| crystal | symmetry | system | functional | remark | calculated smallest direct gap [eV] | observed |
|---|---|---|---|---|---|---|
| B1 N1 | - | (10-10) film, about 9 Å thick, with In for the outermost B | PBE0@PBE | doubtful: the step to a band edge, which was taken from another method's bands, may not hold here | 0.947 | - |
| diamond-cubic Ge | - | (111) surface plane, 16.6 Å film, hydrogen-capped | HSE03 | - | 0.676 | - |
| Cd1 Cl1 H1 O1 | P63mc | (11-20) surface plane, 5.5 Å film | HSE06@PBE | - | 4.527 | - |
| strontium tin selenide SrSnSe2 | R-3m | (11-20) surface plane, 4.4 Å film | HSE06@PBE | - | 2.686 | - |
| ordered Ge0.5Si0.5P | Cm | sheet, 3 layers | HSE06@PBE | - | 1.050 | - |
| chalcopyrite ZnGeP2 | I-42d | (110) surface, 9.7 Å film | PBE | - | 1.104 | bulk ZnGeP2 (chalcopyrite, I-42d): smallest direct gap 2.37 eV (300 K, A transition, pseudodirect material) |
| chalcopyrite MgSiAs2 | - | (110) surface plane, 8.4 Å film | r²SCAN | - | 1.104 | bulk MgSiAs2 (I-42d): optical gap 1.83 eV (at an unstated temperature) |
| low quartz (SiO2) | - | (0001) surface plane, 9.1 Å film | HSE06@PBE | - | 5.699 | bulk SiO2 (P42/mnm): optical gap 8.75 eV (single crystal, 290 K, optical absorption threshold) |
| SnO2 | P3121 | (0001) surface, 6.3 Å film | PBE | - | 1.570 | bulk SnO2 (P42/mnm): band gap 3.54 eV |
| gallium aluminum phosphide Ga5AlP6 | Cm | (010) surface plane, 11.5 Å film | HSE06@PBE | - | 2.411 | - |
| Cl1 N1 Zn2 | R3m | sheet, 2 layers | HSE06 | - | 0.840 | bulk Cl1 N1 Zn2 (Pna21): band gap 3.21 eV |
| zinc-blende ZnSe | F-43m | (110) surface plane, 11.9 Å film | HSE06@PBE | - | 2.678 | bulk ZnSe (F-43m): band gap 2.69 eV (direct) |
| zinc-blende SiGe | F-43m | (110) surface, 7.9 Å film, hydrogen-capped | HSE06@PBE | - | 1.844 | - |
| I1 N1 Sr2 | R-3m | (11-20) surface plane, 7.9 Å film | PBEsol | - | 1.026 | - |
| PbRuO4 | P-421m | (100) surface, 4.7 Å film | LDA | - | 0.271 | - |
| gallium telluride GaTe | R3m | sheet, 2 layers | HSE06@PBE | - | 1.992 | GaTe (P63/mmc): smallest direct gap 1.45 eV (film, optical transmission) |
| tetragonal GeS2 | I-42d | (110) surface plane, 9.8 Å film | r²SCAN | - | 2.316 | - |
| CsCl-type CsH | Pm-3m | (110) surface, 21.8 Å film | HSE06 | - | 3.515 | CsH (Fm-3m): band gap 4.4 eV (at zero pressure) |
| indium gallium aluminum arsenide InGaAlAs3 | - | (10-10) film, about 7 Å thick (on the ordered crystal's own axes), with P for the outermost As | HSE03 | - | 1.765 | - |
| thallium iodide TlI | Cmcm | sheet, 1 layer | GLLB-SC | - | 4.600 | bulk TlI (Cmcm): band gap 2.87 eV (single crystal, 2 K, polarised reflectance) |
| As1 B1 In1 P1 | Pmn21 | - | HSE06@PBE | - | 0.823 | - |
| cesium iodide CsI | - | (001) film, about 8 Å thick, with Rb for the outermost Cs | HSE03 | - | 4.565 | - |
| In2PAs | P3m1 | (11-20) surface, 8.4 Å film | HSE06@PBE | - | 1.895 | - |
| ordered SnS0.25Se0.5Te0.25 | Pm | sheet, 2 layers | rev-vdW-DF2 | - | 0.726 | - |
| yttrium scandium nitride YSc2N3 | Cmcm | (001) surface plane, 9.3 Å film | r2SCAN+D3(BJ)-ATM | - | 0.614 | - |
| magnesium tin oxide MgSn3O4 | Pmm2 | sheet, 1 layer | PBE+D3(BJ) | - | 2.747 | - |
| hexagonal Na3Bi | P63/mmc | - | HSEsol | - | 0.223 | Na3Bi (6-layer polytype, P63/mmc): band gap 0.07 eV (film, 4 layers, 4.5 K, scanning tunnelling spectroscopy) |
| paraguanajuatite (Bi2Se3) | - | sheet, 1 layer | vdW-DF | - | 1.491 | Bi2Se3 (tetradymite-type layered, R-3m): optical gap 0.63 eV (few layers, film, 3 layers, optical absorption) |
| rock-salt SrTe | Fm-3m | (110) surface plane, 4.8 Å film | HSE06+D3(BJ) | - | 2.964 | bulk SrTe (Fm-3m): smallest direct gap 3.6 eV (optical spectroscopy) |
| bismuth telluride Bi2Te3 | R-3m | sheet, 1 layer | PBE | - | 1.368 | bulk Bi2Te3 (R-3m): smallest direct gap 0.18 eV |
| MgSn2Br6 | P-31m | - | vdW-DF-C09 | - | 1.946 | - |
| lead cadmium selenide PbCdSe2 | R-3m | - | RPBE | - | 0.831 | - |